Calculated properties

Within DFT-PBEsol, Fe2Pt3Ni3 (Pmmm) is found to have a magnetic moment of 1.20 μB per atom.
Within DFT-PBE, tetragonal LaOCl (P4/nmm) (+1.5% biaxial strain in the (100) plane) is found to have an average volume per atom of 20.2 A^3/atom. In experiments on unstrained LaOCl (P4/nmm), the volume is 19.47 Å³/atom (293 K, diffraction).
Within PW91, Cd4S2SeTe (R3m) (+2% biaxial strain in the (0001) plane, other dimensions held) (remark: doubtful: so small a gap may close between the k-points) is found to have a calculated E<sub>gap</sub> of 0.05 eV.
trigonal iron nickel oxide FeNi<sub>2</sub>O<sub>3</sub> (No. 164) was studied in DFT-PBE (remark: doubtful), where its magnetic moment equals 1.33 μB per atom.
cubic iron nickel oxide FeNi<sub>2</sub>O<sub>4</sub> (No. 227) was studied in DFT-PBE (remark: doubtful: a missing or small moment may come from starting with too little spin, or none), where its heat of formation equals -0.87 eV atom⁻¹.
β-tridymite SiO<sub>2</sub> (No. 194) ((0001) plane strained biaxially by +2.4%) was studied in DFT-PBEsol, where its cell length a equals 5.386 Å, its c-axis lattice parameter equals 8.437 Å, its mass density equals 1.883 g cm⁻³, its mean nearest-neighbour distance equals 1.622 Å, its min. Si–1NN distance equals 1.611 Å and its longest Si bond length in the first coordination shell equals 1.633 Å. When unstrained SiO2 (high tridymite, P63/mmc) is measured, a = 5.03, c = 8.22 Å (above 200 C). When unstrained SiO2 (β-tridymite, P63/mmc) is measured, the density is 2.22 g/cm³.
Within rSCAN, a sheet of InGaSeTe is found to have a calculated lowest direct band-gap energy E<sub>dir</sub> of 0.772 eV.
trigonal VWSeTe<sub>3</sub> (No. 156) was studied in DFT (LDA) (remark: doubtful), where its DOS near E<sub>F</sub> (about ±0.2 eV) equals 0.434 states/eV per atom and its spin polarization near the Fermi level equals -4.74 %.
Cu2ZrBi2 (P-3m1) was studied in DFT-PBE (remark: doubtful: it includes the strain energy of another functional's geometry), where its heat of formation equals -0.07 eV atom⁻¹.
Within DFT-PBEsol, trigonal intermetallic PtPb<sub>2</sub> (No. 157) is found to have a DOS near E<sub>F</sub> (about ±0.4 eV) of 0.524 states/eV per atom.
orthorhombic thorium rhenium boride ThReB<sub>4</sub> (No. 65) ((001) plane strained biaxially by +2%) was studied in DFT-PBEsol, where its DOS near E<sub>F</sub> (about ±0.4 eV) equals 0.318 states/eV per atom, its strain energy equals 13.80 meV/atom and its mean in-plane stress σ<sub>∥</sub> (positive = tensile) equals 9.670 GPa.
Within GW (G0W0 from PBE), trigonal ordered In<sub>0.5</sub>Al<sub>0.5</sub>P<sub>0.5</sub>As<sub>0.5</sub> (No. 156) ((0001) plane strained biaxially by +1%) is found to have a calculated E<sub>gap</sub> of 1.88 eV.
HfNb5N6 (C2/m) was studied in RPBE (remark: doubtful: it includes the strain energy of another functional's geometry), where its heat of formation equals -1.17 eV atom⁻¹.
Within DFT (LDA), rhombohedral titanium chromium selenide TiCrSe<sub>3</sub> (No. 161) is found to have a calculated E<sub>gap</sub> of 0.00 eV.
Within PBE+U, monoclinic barium vanadium oxide BaV<sub>3</sub>O<sub>8</sub> (No. 11) is found to have an average volume per atom of 14.2 A^3/atom.
Within rev-vdW-DF2, rhombohedral ordered Ge<sub>0.5</sub>Si<sub>0.5</sub>P (No. 160) is found to have a directional harmonic mean hole mass ⟨1/m<sub>h</sub>*⟩⁻¹ of 0.506 m_0.
Within PBE+D3(BJ), rhombohedral vanadium sulfide VS<sub>2</sub> (No. 160) is found to have a DOS near E<sub>F</sub> (about ±0.2 eV) of 0.557 states/eV per atom, a ⟨v<sub>F</sub>⟩ of 2.079 10⁵ m/s, a spin polarization near the Fermi level of -39.52 %, a maximum spin magnetic moment on a single atom of 0.699 μ_B, an isotropically averaged Drude plasma energy of 2.280 eV and a basal-plane Drude plasma energy ħω_p of 2.554 eV.
WTaTe4 (P-6m2) was studied in rev-vdW-DF2, where its average volume per atom equals 26.2 A^3/atom.
HfTiN2 (P-3m1) was studied in PET-OMat-S (machine-learned potential), where its C44 equals 101.9 GPa, its Poisson's ratio (Voigt–Reuss–Hill average) equals 0.273, its polycrystalline P-wave velocity equals 6.478 km s⁻¹, its polycrystalline transverse sound velocity equals 3.622 km s⁻¹ and its θ<sub>D</sub>^el equals 537.4 K.
Within rev-vdW-DF2, orthorhombic ordered AgCoAl<sub>0.5</sub>Ga<sub>0.5</sub>O<sub>3</sub> (No. 25) (nonmagnetic calculation) is found to have a DOS near E<sub>F</sub> (about ±0.4 eV) of 0.467 states/eV per atom.
Within DFT-r2SCAN, tetragonal ZrPbO<sub>2</sub>Se (No. 123) (pressurized to 15 GPa) (remark: doubtful: the cell may not be fully relaxed) is found to have a calculated E<sub>gap</sub> of 1.13 eV.
Within revPBE, Co3PtPdNi (Pmm2) is found to have a DOS near E<sub>F</sub> (about ±0.2 eV) of 1.156 states/eV per atom, a spin polarization near the Fermi level of -72.60 % and a maximum spin magnetic moment on a single atom of 1.919 μ_B.
Within EAM (force field), Pt2Ni3Cu5 (C2/m) (+3% uniaxial strain along [100], other dimensions held) is found to have a strain energy of 8.526 meV/atom and a σ<sub>uniaxial</sub> (tensile > 0) of 7.372 GPa.
monoclinic LiSbBr<sub>4</sub> (No. 10) (pressurized to 1 GPa) was studied in DFT (LDA), where its cell length a equals 6.071 Å, its unit-cell edge length b equals 3.955 Å, its c-axis lattice parameter equals 6.551 Å, its mass density equals 4.738 g cm⁻³, its mean nearest-neighbour distance equals 2.649 Å and its average distance from the Li site to its 6 nearest neighbors equals 2.622 Å.